Computed values

Calculations on a two-dimensional structure of monoclinic HfZrTaS6 (Cm) (thickness 1 layer) with optB88-vdW yield a calculated band gap of 0.00 eV.
Calculations on orthorhombic chromium monoboride with DFT (PBEsol) yield a volume of 8.1 Å³ per atom. As measured, it has a volume of 8.55 Å³/atom (diffraction).
With r2SCAN+rVV10, we obtain for an iodine-for-tellurium substitution (site 2 of 2) in trigonal InGa3Te2S2 (P3m1) (site fraction 1/8) a calculated widest gap near the Fermi level of 0.637 eV and a calculated gap between filled and empty levels of 0.000 eV.
Calculations on a trigonal AgBiAsI(11-20) slab (P3m1) (t_film = 8.5 Å) with WC (remark: doubtful: it includes the strain energy of another functional's geometry) yield a surface energy of 0.44 J/m².
With r2SCAN+D3(BJ), we obtain for a two-dimensional structure of Janus SnSSe (P3m1) (2-layer-thick film) (remark: doubtful) an ionization energy of 6.19 eV.
Calculations on a neutral Te vacancy (site 3 of 3) in Mo2SeTe3 (P21/m) (24-atom cell, from the pure elements) with rev-vdW-DF2 yield a formation energy of 2.11 eV.
Calculations on NaSnBi2 (P4/mmm) with r2SCAN meta-GGA yield a volume of 28.9 Å³ per atom.
Calculations on a neutral missing gallium atom in orthorhombic InGaAl2N4 (Pmm2) (32 atoms/cell) with PBE+D3 yield a net spin moment of the cell of 3 μB and a largest spin moment on one atom of 0.655 μB.
Calculations on a NaCl-type tin selenide(110) slab (t_film = 6.3 Å) with DFT-LDA yield a work function of 4.36 eV. Measurements on SnSe (Pnma) find a work function of 3.9 eV.
Calculations on the (111) surface of PdSe2 (Pa-3) (3.6 Å film) with r2SCAN meta-GGA yield a work function of 5.29 eV. Experiment gives PdSe2 (puckered pentagonal layered, Pbca) a work function of 4.88 eV (film, 20 layers, Kelvin probe force microscopy).
With DFT-LDA, we obtain for a hexagonal close-packed rhodium(11-20) slab (t_film = 9.5 Å) (remark: doubtful: it includes the strain energy of another functional's geometry) a surface energy of 3.03 J/m².
Calculations on a bromine-for-sulfur substitution (site 2 of 2) in rhombohedral In2SeS (R3m) (site fraction 1/8) with PBE+D3(BJ) (remark: doubtful: the moment doesn't fit the electron count, so bands are partly filled on this k-mesh) yield a net spin moment of the cell of 0.557 μB and a largest spin moment on one atom of 0.040 μB.